Within PBE0@PBE, Br_I in BiSeI (bismuth selenide iodide) (space group Pnma) (1 in 8) is found to have a computed largest gap near E_F of 2.868 eV and a computed electronic gap between occupied and empty levels of 2.868 eV. Experimentally, undoped BiSeI (Pnma) has an optical gap of 1.28 eV (optical absorption).
Within MS-B86bl, Sb substituting for Se (site 2 of 3) in Re2SSe3 (space group P-1) (1 in 18) is found to have a computed largest gap near E_F of 0.580 eV and a computed electronic gap between occupied and empty levels of 0.000 eV.
Within HSE06, Re_Mg in wolframite-type magnesium molybdate (1 in 4) is found to have a computed largest gap near E_F of 1.336 eV, a computed electronic gap between occupied and empty levels of 1.173 eV, a net spin magnetisation per cell of 1 μB and a largest local spin magnetic moment μ_spin of 1.365 μB. As measured, undoped MgMoO4 (C2/m) has a band gap of 4.97 eV (single crystal, optical absorption edge).
Zn substituting for Bi in Bi2S3O12 (space group C2/c) (1 in 4) was studied in HSE06, where its computed largest gap near E_F equals 4.535 eV, its computed electronic gap between occupied and empty levels equals 1.383 eV, its net spin magnetisation per cell equals 1 μB and its largest local spin magnetic moment μ_spin equals 0.560 μB.